First-principles data

1. stannite Cu2MnSnS4 (I-42m, No. 121): LDA density of states within about 0.2 eV of the Fermi level 0.169 states/eV per atom, spin polarisation near the Fermi level 20.61 %, largest spin moment on one atom 3.903 μB; vs measured: ordered moment 4.28 μB (for Mn, at 2 K, by neutron diffraction, on a single crystal)